First-principles data

bcc Li (under 2 GPa) was studied in PBEsol, where its second-order elastic constant C44 equals 11.77 GPa and its VRH Poisson's ratio equals 0.401. As measured, Li (Im-3m) at ambient pressure has a C44 of 9.6 GPa (single crystal) and a Poisson's ratio of 0.381 (acoustic pulse-echo).

Within PET-MAD-S 1.6 (machine-learned potential), AuInPd2 (space group No. 164) (with the lattice vectors of AuAg2In) is found to have a second-order elastic constant C44 of 22.54 GPa, a VRH Poisson's ratio of 0.376, a polycrystalline longitudinal elastic wave velocity v_l of 3.237 km/s, a transverse acoustic velocity v_T in polycrystalline form of 1.444 km/s and a Debye temperature derived from elastic moduli of 182.4 K.

Ta3VC2 (space group P3m1) was studied in PET-MAD-S 1.6 (machine-learned potential), where its second-order elastic constant C44 equals 82.06 GPa, its VRH Poisson's ratio equals 0.287, its polycrystalline longitudinal elastic wave velocity v_l equals 5.429 km/s, its transverse acoustic velocity v_T in polycrystalline form equals 2.968 km/s and its Debye temperature derived from elastic moduli equals 417.9 K.

3C-GaP (under 0.5 GPa) was studied in PBEsol, where its second-order elastic constant C44 equals 67.12 GPa, its VRH Poisson's ratio equals 0.247, its polycrystalline longitudinal elastic wave velocity v_l equals 6.136 km/s, its transverse acoustic velocity v_T in polycrystalline form equals 3.558 km/s and its Debye temperature derived from elastic moduli equals 433.1 K. When GaP (F-43m) at ambient pressure is measured, the C44 is 70.33 GPa (single crystal, 300 K), the Poisson's ratio is 0.31 (single crystal), the longitudinal speed of sound is 6.32 km/s (298 K), the transverse speed of sound is 3.75 km/s and the Debye temperature is 446 K (300 K).

Within PET-MAD-S 1.6 (machine-learned potential), CNNb2Zr2 (space group No. 99) is found to have a second-order elastic constant C44 of 81.40 GPa, a VRH Poisson's ratio of 0.282, a polycrystalline longitudinal elastic wave velocity v_l of 6.197 km/s, a transverse acoustic velocity v_T in polycrystalline form of 3.417 km/s and a Debye temperature derived from elastic moduli of 457.3 K.

AsSiTa (space group No. 129) was studied in PET-OMAD-S (machine-learned potential), where its second-order elastic constant C44 equals 99.27 GPa, its VRH Poisson's ratio equals 0.256, its polycrystalline longitudinal elastic wave velocity v_l equals 5.393 km/s, its transverse acoustic velocity v_T in polycrystalline form equals 3.090 km/s and its Debye temperature derived from elastic moduli equals 406.9 K.

B2 MgSc (space group No. 221) was studied in PBEsol, where its second-order elastic constant C44 equals 56.36 GPa and its VRH Poisson's ratio equals 0.258.

L12 Al3Sc (space group No. 221) was studied in PBEsol, where its second-order elastic constant C44 equals 75.77 GPa, its VRH Poisson's ratio equals 0.184, its polycrystalline longitudinal elastic wave velocity v_l equals 7.830 km/s, its transverse acoustic velocity v_T in polycrystalline form equals 4.871 km/s and its Debye temperature derived from elastic moduli equals 623.0 K. Experiment gives Al3Sc (Pm-3m) a Poisson's ratio of 0.201.

Ni3S2Y2 (space group No. 166) was studied in PBEsol, where its second-order elastic constant C44 equals 57.31 GPa, its VRH Poisson's ratio equals 0.300, its polycrystalline longitudinal elastic wave velocity v_l equals 4.963 km/s, its transverse acoustic velocity v_T in polycrystalline form equals 2.654 km/s and its Debye temperature derived from elastic moduli equals 347.7 K.

Within PBEsol, chalcopyrite AgGaTe2 is found to have a second-order elastic constant C44 of 24.37 GPa, a VRH Poisson's ratio of 0.336, a polycrystalline longitudinal elastic wave velocity v_l of 3.489 km/s, a transverse acoustic velocity v_T in polycrystalline form of 1.734 km/s and a Debye temperature derived from elastic moduli of 186.8 K. Experiment gives it a longitudinal speed of sound of 2.99 km/s and a Debye temperature of 212 K (chalcopyrite).

ZrSnS4 (space group I-4) was studied in PET-OMAD-S (machine-learned potential), where its second-order elastic constant C44 equals 9.73 GPa, its VRH Poisson's ratio equals 0.265, its polycrystalline longitudinal elastic wave velocity v_l equals 2.422 km/s, its transverse acoustic velocity v_T in polycrystalline form equals 1.369 km/s and its Debye temperature derived from elastic moduli equals 148.8 K.

ordered Mg0.25Zn0.75O (space group No. 215) was studied in PBEsol, where its second-order elastic constant C44 equals 66.12 GPa, its VRH Poisson's ratio equals 0.368, its polycrystalline longitudinal elastic wave velocity v_l equals 6.211 km/s, its transverse acoustic velocity v_T in polycrystalline form equals 2.838 km/s and its Debye temperature derived from elastic moduli equals 418.3 K.

MgZn2Te3 (space group I-4m2) was studied in PET-OMAD-S (machine-learned potential), where its second-order elastic constant C44 equals 23.25 GPa, its VRH Poisson's ratio equals 0.318, its polycrystalline longitudinal elastic wave velocity v_l equals 3.665 km/s, its transverse acoustic velocity v_T in polycrystalline form equals 1.894 km/s and its Debye temperature derived from elastic moduli equals 203.8 K.

Ba (space group No. 229) (under 3 GPa) was studied in PBEsol, where its second-order elastic constant C44 equals 14.54 GPa and its VRH Poisson's ratio equals 0.286. Measurements on Ba (A2, Im-3m) at ambient pressure find a Poisson's ratio of 0.28 (298 K). Measurements on Ba (bcc, Im-3m) at ambient pressure find a C44 of 10 GPa.

Within rev-vdW-DF2, C (space group No. 166) (under 4 GPa) (remark: doubtful: the cell's symmetry or starting geometry may have kept it from a lower structure) is found to have a second-order elastic constant C44 of -293.9 GPa.

Within PET-OMAD-S (machine-learned potential), TaP (space group I41md) is found to have a second-order elastic constant C44 of 107.5 GPa, a frequency of the highest optical mode at Γ in the computed cell of 404.8 cm⁻¹, a VRH Poisson's ratio of 0.271, a polycrystalline longitudinal elastic wave velocity v_l of 5.528 km/s, a transverse acoustic velocity v_T in polycrystalline form of 3.099 km/s and a Debye temperature derived from elastic moduli of 412.2 K.

LiCu2Al (space group Fm-3m) (on the lattice of LiAg2Al) was studied in LDA, where its second-order elastic constant C44 equals 47.28 GPa, its VRH Poisson's ratio equals 0.196, its polycrystalline longitudinal elastic wave velocity v_l equals 3.940 km/s, its transverse acoustic velocity v_T in polycrystalline form equals 2.424 km/s and its Debye temperature derived from elastic moduli equals 325.4 K.

LaSi2Ge2 (space group P-3m1) was studied in MACE-MPA-0 (machine-learned potential), where its second-order elastic constant C44 equals 41.08 GPa, its VRH Poisson's ratio equals 0.390, its polycrystalline longitudinal elastic wave velocity v_l equals 4.016 km/s, its transverse acoustic velocity v_T in polycrystalline form equals 1.705 km/s and its Debye temperature derived from elastic moduli equals 205.3 K.

Within PBEsol, L21 GaNi2Ta is found to have a second-order elastic constant C44 of 93.00 GPa and a VRH Poisson's ratio of 0.401.

Al2TaTi (space group No. 139) was studied in PET-OMAD-S (machine-learned potential), where its second-order elastic constant C44 equals 122.2 GPa and its VRH Poisson's ratio equals 0.267.

Within PBEsol, wurtzite InN ((0001) biaxial strain, ε = -1.6%) is found to have a second-order elastic constant C44 of 44.38 GPa, an E_strain of 6.465 meV atom⁻¹, an average in-plane stress (tensile positive) of -4.207 GPa, a VRH Poisson's ratio of 0.340, a polycrystalline longitudinal elastic wave velocity v_l of 5.574 km/s and a transverse acoustic velocity v_T in polycrystalline form of 2.744 km/s. In experiments on InN (P63mc), the C44 is 55 GPa (film, grazing-incidence inelastic x-ray scattering).

GeSiW (space group No. 107) was studied in PET-OMAD-S (machine-learned potential), where its second-order elastic constant C44 equals 151.7 GPa, its VRH Poisson's ratio equals 0.195, its polycrystalline longitudinal elastic wave velocity v_l equals 6.020 km/s, its transverse acoustic velocity v_T in polycrystalline form equals 3.706 km/s and its Debye temperature derived from elastic moduli equals 503.4 K.

Within PBEsol, zinc-blende AsGa (space group No. 216) (under 6 GPa) is found to have a second-order elastic constant C44 of 59.49 GPa, a VRH Poisson's ratio of 0.296, a polycrystalline longitudinal elastic wave velocity v_l of 5.236 km/s, a transverse acoustic velocity v_T in polycrystalline form of 2.818 km/s and a Debye temperature derived from elastic moduli of 339.1 K. In the lab, AsGa (F-43m) at ambient pressure shows a longitudinal speed of sound of 5.15 km/s (acoustic velocity for backward Brillouin scattering), a transverse speed of sound of 3.35 km/s (single crystal, 300 K, piezoelectrically active shear mode) and a Debye temperature of 344 K (0 K). In the lab, AsGa (sphalerite, F-43m) at ambient pressure shows a Poisson's ratio of 0.29. In the lab, AsGa (zinc blende, F-43m) at ambient pressure shows a C44 of 59.4 GPa (300 K).

Within PET-OMAD-S (machine-learned potential), wurtzite HgTe (with the lattice vectors of CdTe) is found to have a second-order elastic constant C44 of 9.18 GPa, a VRH Poisson's ratio of 0.384, a polycrystalline longitudinal elastic wave velocity v_l of 2.632 km/s, a transverse acoustic velocity v_T in polycrystalline form of 1.141 km/s and a Debye temperature derived from elastic moduli of 118.2 K. In the lab, unstrained HgTe (F-43m) shows a Poisson's ratio of 0.35 (290 K, Hill average from single-crystal stiffnesses), a longitudinal speed of sound of 2.76 km/s (298 K) and a Debye temperature of 141.5 K.

Within MACE-MPA-0 (machine-learned potential), ordered Sc0.25Ga0.25Al0.5N (space group No. 111) is found to have a second-order elastic constant C44 of 119.0 GPa, a VRH Poisson's ratio of 0.291, a polycrystalline longitudinal elastic wave velocity v_l of 8.530 km/s, a transverse acoustic velocity v_T in polycrystalline form of 4.630 km/s and a Debye temperature derived from elastic moduli of 674.8 K.

Heusler Au2InY was studied in PBEsol, where its second-order elastic constant C44 equals 39.56 GPa, its VRH Poisson's ratio equals 0.385, its polycrystalline longitudinal elastic wave velocity v_l equals 3.414 km/s, its transverse acoustic velocity v_T in polycrystalline form equals 1.477 km/s and its Debye temperature derived from elastic moduli equals 181.8 K.

IrRu (space group No. 164) was studied in PET-OMAD-S (machine-learned potential), where its second-order elastic constant C44 equals 154.7 GPa, its VRH Poisson's ratio equals 0.268, its polycrystalline longitudinal elastic wave velocity v_l equals 5.812 km/s, its transverse acoustic velocity v_T in polycrystalline form equals 3.273 km/s and its Debye temperature derived from elastic moduli equals 453.5 K.

GaGeHSr (space group No. 156) ((0001) biaxial strain, ε = +1.5%) was studied in PBEsol, where its second-order elastic constant C44 equals 40.87 GPa, its E_strain equals 3.746 meV atom⁻¹, its average in-plane stress (tensile positive) equals 2.203 GPa, its VRH Poisson's ratio equals 0.164, its polycrystalline longitudinal elastic wave velocity v_l equals 4.434 km/s and its transverse acoustic velocity v_T in polycrystalline form equals 2.812 km/s.

B2 AgSc (space group No. 221) was studied in PBEsol, where its second-order elastic constant C44 equals 49.06 GPa, its VRH Poisson's ratio equals 0.333, its polycrystalline longitudinal elastic wave velocity v_l equals 4.590 km/s, its transverse acoustic velocity v_T in polycrystalline form equals 2.296 km/s and its Debye temperature derived from elastic moduli equals 285.6 K.

Within PBE, CsCl-type CuY is found to have a second-order elastic constant C44 of 36.50 GPa, an isotropically averaged Drude plasma energy of 5.040 eV, a ρ × λ (directional average) of 11.68 10⁻¹⁶ Ω m², a VRH Poisson's ratio of 0.284, a polycrystalline longitudinal elastic wave velocity v_l of 4.410 km/s and a transverse acoustic velocity v_T in polycrystalline form of 2.423 km/s. In experiments on it, the C44 is 32.3 GPa (300 K, experiment quoted from Morris et al. 2004) and the Poisson's ratio is 0.3 (from measured elastic constants).

ordered Hf0.5Ti0.5N (space group No. 129) was studied in PET-MAD-S 1.6 (machine-learned potential), where its second-order elastic constant C44 equals 102.8 GPa, its VRH Poisson's ratio equals 0.247, its polycrystalline longitudinal elastic wave velocity v_l equals 6.485 km/s, its transverse acoustic velocity v_T in polycrystalline form equals 3.760 km/s and its Debye temperature derived from elastic moduli equals 563.0 K.

fcc Cu was studied in r2SCAN, where its second-order elastic constant C44 equals 91.51 GPa, its isotropically averaged Drude plasma energy equals 9.252 eV, its ρ × λ (directional average) equals 6.583 10⁻¹⁶ Ω m², its VRH Poisson's ratio equals 0.342, its polycrystalline longitudinal elastic wave velocity v_l equals 5.096 km/s and its transverse acoustic velocity v_T in polycrystalline form equals 2.498 km/s. Experimentally, it has a C44 of 75.5 GPa, a plasma energy of 9 eV (approximate, Drude plasma energy), a Poisson's ratio of 0.34 (fcc, 293 K), a longitudinal speed of sound of 4.62 km/s (ultrasonic) and a transverse speed of sound of 2.25 km/s (torsion wave in bar).